Computed values

We ran r2SCAN on Rb₂PdBr₄ (I4/mmm) and found that its lowest optical-branch frequency at the BZ center (negative for an imaginary mode) is 31.57 cm^-1, its orientationally averaged electronic relative permittivity ε_r,∞ is 2.872 and its orientationally averaged refractive index in the long-wavelength limit is 1.695.
When NbRu2Al (Fm-3m) is calculated with optB86b-vdW, the V/N is 14.6 A^3/atom. In the lab, NbRu2Al (Fm-3m) shows a volume of 14.43 Å³/atom (diffraction).
We ran PBEsol on Na₃Ag₂AuF₆ (C2/m) and found that its calculated lowest direct band-gap energy E_dir is 2.005 eV.
We ran rMS-RPBEl on IrSnTe₄ (P-1) and found that its electronic DOS in a window of about ±0.4 eV centered on the Fermi energy is 0.410 states/eV per atom.
When Hf2Ti2N3 (Imm2) is calculated with MACE-MPA-0 (machine-learned potential), the E_form is -1.60 eV/atom.
When SAt (P-1) (keeping the SeAt lattice) is calculated with r²SCAN+D3(BJ) (remark: without LO-TO splitting), the maximum zone-center phonon frequency (no LO-TO splitting) is 444 cm^-1.
When Pb₃Sn₂S₄Se (R3m) (+1.6% biaxial strain parallel to (0001)) is calculated with r2SCAN (remark: doubtful), the average nearest-neighbour interatomic distance is 2.967 Å.
When Nb₂SbAu₉ (P-3m1) is calculated with MACE-MPA-0 (machine-learned potential) (remark: doubtful: it relaxed to a cell whose proportions differ from the given one's by over 8%), the bulk modulus B_0 is 131 GPa.
We ran PBEsol on CaIrGaSi (R3m) and found that its E_form is -0.64 eV/atom.
When NaLa₂RuO₆ (C2/m) is calculated with PBEsol (remark: not the ground state; without LO-TO splitting), the maximum zone-center phonon frequency (no LO-TO splitting) is 687 cm^-1.
When YZn₂Ga₂ (I4/mmm) (under 3 GPa pressure) is calculated with vdW-DF3-opt2, the electronic DOS in a window of about ±0.2 eV centered on the Fermi energy is 0.249 states/eV per atom.
We ran LDA on BSi₂Sb (I-42d) and found that its calculated bandgap is 0.00 eV.
We ran PBEsol on InGa₂AlP₄ (I-4) and found that its bulk modulus B_0 is 80 GPa.
When Y₂GaCu₃O₆ (C2/m) is calculated with r2SCAN (remark: doubtful), the direction-averaged hole mass m_h (harmonic mean) is 2.563 m_0.
When HfTi₃S₃Se₅ (Pm) is calculated with vdW-DF3-opt1, the V/N is 21.0 A^3/atom.
When BaSr₃Cl₄I₄ (I4mm) is calculated with r2SCAN, the static dielectric constant is 9.2.
When CaMgSi (P63mc) is calculated with PBEsol+SOC, the calculated bandgap is 0.00 eV. Experiment gives CaMgSi (Pnma) a band gap of 0.26 eV (photoemission).
When ScAg₃As₂O₈ (C2/m) (under 4 GPa pressure) is calculated with HSE06, the V/N is 13.0 A^3/atom.
When TiCuZnAl (Pmmm) is calculated with MS-B86bl, the electronic DOS in a window of about ±0.2 eV centered on the Fermi energy is 0.661 states/eV per atom and the mean Fermi velocity ⟨v_F⟩ is 3.800 10⁵ m/s.
When TiMoIr₃Co₃ (P-4m2) is calculated with PBEsol, the bulk modulus B_0 is 298 GPa.
When KAgF₂ (R-3m) is calculated with PET-MAD-S 1.6+D3(BJ) (machine-learned potential), the V/N is 20.5 A^3/atom.
We ran r²SCAN+rVV10 on NaTlS (P4/nmm) (keeping the AgTlS lattice) and found that its calculated lowest direct band-gap energy E_dir is 1.799 eV.
When Au2Ag2SnSb (R3m) is calculated with LDA, the V/N is 21.8 A^3/atom.
When WPtCu (P-6m2) is calculated with PBEsol, the c13 is 125.3 GPa, the c33 is 629.1 GPa, the c44 is 77.99 GPa, the direction-averaged Drude plasma frequency is 5.552 eV, the in-plane Drude plasma frequency is 4.259 eV and the Drude plasma frequency for light polarized along c is 7.497 eV.
We ran rev-vdW-DF2 on InS (Fm-3m) and found that its electronic DOS in a window of about ±0.2 eV centered on the Fermi energy is 0.504 states/eV per atom, its mean Fermi velocity ⟨v_F⟩ is 7.612 10⁵ m/s and its ΔE relative to R-3m is 62.02 meV atom⁻¹.
When Zn₄GaSn (Pmmm) is calculated with PET-OMat-S (machine-learned potential), the E_form is 0.09 eV/atom.
When Cd₄Zn₃S₅Te₂ (R3m) (+1% biaxial strain parallel to (0001)) is calculated with r2SCAN, the out-of-plane strain ε_⊥ for the (0001) orientation is -0.696 %.
We ran GFN1-xTB (tight binding) on In₅As₄Sb (R3m) and found that its V/N is 29.4 A^3/atom.
We ran PBEsol+DMFT on ε-Co₃N (under uniaxial strain of +1.5% in the [0001] direction, other dimensions fixed) and found that its calculated bandgap is 0.00 eV.
When BaSrMg₄ (F-43m) is calculated with r2SCAN, the V/N is 32.8 A^3/atom.
When BaLa2Ni (R3m) is calculated with HSE06 (remark: without LO-TO splitting), the maximum zone-center phonon frequency (no LO-TO splitting) is 142 cm^-1.
We ran HSE06 on GaScIn₂N₄ (Cm) and found that its calculated lowest direct band-gap energy E_dir is 2.726 eV.